Computed values

[GFN1-xTB (tight binding)] α-Ga2O3, under biaxial strain of -2.4% in the (0001) plane: atomic volume = 10.1 Å^3/atom; vs measured: unstrained Ga2O3 (C2/m): volume = 10.44 Å³/atom (273 K, diffraction)
[PBE+D3(BJ)] beta-Bi2Pd, under biaxial strain of +1.2% in the (001) plane: atomic volume = 24.3 Å^3/atom; vs measured: unstrained Bi2Pd (I4/mmm): volume = 24.46 Å³/atom (diffraction)